Calculated properties

## HfTaNbVO8 (Cmm2)
PET-OMat-S (machine-learned potential) results
volume: 12.2 Å³ per atom

## PdAg2Sn (Fm-3m)
rVV10 results
volume: 18.7 Å³ per atom

## dhcp Al (P63/mmc), at 6 GPa
PBEsol results
volume: 15.3 Å³ per atom
experiment: Al (Fm-3m) at ambient pressure: volume 16.41 Å³/atom (diffraction)

## 10H-ZnS (P63mc)
Stillinger-Weber (force field) results
volume: 19.7 Å³ per atom
experiment: volume 19.76 Å³/atom (10-layer polytype, diffraction)

## LaTaSe4 (Cmc21)
PBE results
volume: 26.8 Å³ per atom

## Sn3C2Ge (P3m1), at 4 GPa
PET-OMAD-S (machine-learned potential) results
volume: 18.6 Å³ per atom

## ZnBi2TiO6 (R3)
PBEsol results
volume: 12.6 Å³ per atom

## InNa7O4 (Cmmm)
PBE results
volume: 17.9 Å³ per atom